Calculated properties

Task: estimate the r2SCAN result for YSc2SbTe2 (P63/mmc).
Answer: mass density 5.71 g/cm³, cohesive energy per atom 4.55 eV atom⁻¹ and density of states at the Fermi level 0.46 per eV per atom

Q: What does r2SCAN give for K3Cu3P2 (R-3m)?
A: The mass density is 3.32 g/cm³, the E_compound − E_competing phases is -48 meV/atom and the cohesive energy per atom is 3.04 eV atom⁻¹.

Q: What does r2SCAN give for LaRhH3 (Pm-3m)?
A: The volume per atom is 11 Å^3/atom.

Task: estimate the r2SCAN result for Li2MgPdO3 (Pmm2).
Answer: volume per atom 11 Å^3/atom

Task: estimate the HSE06 result for BiMnTe2I (P3m1).
Answer: theoretical band gap E_g 1.6 eV

Q: What does r²SCAN+D3 give for SbBr3 (R3c)?
A: The volume per atom is 36 Å^3/atom.
In the lab, SbBr3 (P212121) shows a volume of 34.39 Å³/atom (diffraction).

Q: What does RPBE give for NaCo(CO3)2 (R-3) (compare: mixture)?
A: The volume calculated with the RPBE functional is 10.69 Å^3/atom and the RPBE enthalpy of formation ΔH_f at 0 K is -1.241 eV atom⁻¹.

Task: estimate the r²SCAN+rVV10 with independent particles and HSE06's gap, at long wavelengths result for InTaOBr4 (C2).
Answer: static birefringence Δn (IPA) 0.330 and n(0) (IPA) 2.44